DFT results

Task: estimate the DFT-PBEsol result for Cu₄NaS₄ [P3̄m1, #164].
Answer: net magnetic moment μ 0.00 μB per atom

Q: What does r2SCAN+rVV10 give for MoNbO₅Br [Cm, #8]?
A: The theoretical bandgap is 1.75 eV.

Task: estimate the hybrid DFT (HSE06) result for Th₂ScPSe₄ [C2/c, #15].
Answer: theoretical bandgap 1.32 eV

Task: estimate the DFT (r2SCAN) result for PbTcO3 [R-3c].
Answer: crystallographic density D_x 9.29 g/cm³ and cohesive energy per atom 5.02 eV per atom

Q: What does DFT (r2SCAN) give for SnCs₃F₅ [I4cm, #108]?
A: The crystallographic density D_x is 4.51 g/cm³, the energy relative to the most stable decomposition products is 30 meV/atom and the cohesive energy per atom is 3.83 eV per atom.

Task: estimate the DFT (r2SCAN) result for Tl₈CoO [R3̄m, #166].
Answer: net magnetic moment μ 0.00 μB per atom

Q: What does DFT (r2SCAN) give for Cu₂OsZr₂Li [P3̄m1, #164]?
A: The E_f is -0.17 eV per atom.

Task: estimate the DFT (r2SCAN) result for Ir₂S₃ [Pbcn, #60].
Answer: E_f -0.51 eV per atom
In experiments on it, the formation enthalpy is -244.5 kJ/mol (298 K).

Q: What does DFT (r2SCAN) give for Mn2InSbTe [I4mm]?
A: The net magnetic moment μ is 0.00 μB per atom.

Task: estimate the DFT (r2SCAN) result for Fe3AlO6 [Pna21].
Answer: cell volume per atom 10.1 Å3/atom

Task: estimate the PBE0 result for MgSrF₄ [Cmcm, #63].
Answer: theoretical minimum direct band gap 9.37 eV, crystallographic density D_x 3.76 g/cm³ and energy relative to the most stable decomposition products 57 meV/atom
In experiments on MgSrF4 (Cmcm), the density is 3.9 g/cm³ (X-ray density, X-ray powder diffraction).

Task: estimate the DFT (r2SCAN) result for Fe₈N₇ [P4̄2m, #111].
Answer: crystallographic density D_x 5.42 g/cm³, energy relative to the most stable decomposition products 115 meV/atom, cohesive energy per atom 4.75 eV per atom and D(E_F) 0.28 per eV per atom

Task: estimate the DFT-PBE result for Se [R3̄, #148].
Answer: crystallographic density D_x 4.68 g/cm³, energy relative to the most stable decomposition products 210 meV/atom, cohesive energy per atom 2.42 eV per atom and D(E_F) 0.37 per eV per atom
As measured, Se (P3121) has a cohesive energy of 227.07 kJ/mol (atomisation enthalpy). As measured, Se (α, blue, hexagonal, P3121) has a density of 4.79 g/cm³ (293 K).

Task: estimate the DFT (r2SCAN) result for LiCdGe [P-6m2].
Answer: net magnetic moment μ 0.00 μB per atom

Task: estimate the hybrid DFT (HSE06) result for MnAs [Fm3̄m, #225].
Answer: theoretical bandgap 0.00 eV
Measurements on MnAs (P63/mmc) find a band gap of 0 eV (a metal, no gap).

Task: estimate the hybrid DFT (HSE06) result for ordered Hg₀.₂₅Zn₀.₇₅S [I4̄2m, #121].
Answer: theoretical bandgap 2.38 eV

Q: What does DFT (r2SCAN) give for Na6CuPt2O6 [Immm] (remark: the magnetic order is undecided)?
A: The maximum local moment m_max is 0.60 μ_B, the saturation magnetisation μ_0M_s is 0.06 T and the E(lowest non-FM order) − E(FM) is 0.0 meV per magnetic atom.

Task: estimate the DFT (r2SCAN) result for InPt₅P [P4/mmm, #123].
Answer: crystallographic density D_x 16.87 g/cm³, energy relative to the most stable decomposition products -26 meV/atom, cohesive energy per atom 5.39 eV per atom and D(E_F) 0.18 per eV per atom

Q: What does hybrid DFT (HSE06) give for LuKF₄ [I4₁/amd, #141]?
A: The theoretical minimum direct band gap is 8.92 eV.

Task: estimate the DFT-PBE result for LaSbTe [Pnma].
Answer: E_f -1.25 eV per atom

Q: What does DFT-PBE give for AlPO₄ [Imm2, #44]?
A: The theoretical minimum direct band gap is 5.38 eV.

Task: estimate the DFT (r2SCAN) result for Cu3Ti-type SnCu₃.
Answer: cell volume per atom 14.0 Å3/atom
In the lab, SnCu3 (Pmmn) shows a volume of 14.05 Å³/atom (diffraction).

Task: estimate the r2SCAN+rVV10 result for AlCuBr₄ [P4̄2c, #112].
Answer: net magnetic moment μ 0.00 μB per atom

Q: What does PBEsol+DMFT at 600 K give for RhNiLa₂O₆ [P2₁/c, #14] (double counting: following, kelvin: 600)?
A: The magnetic-ion contribution to the states at the poorer edge of that gap is 60 %.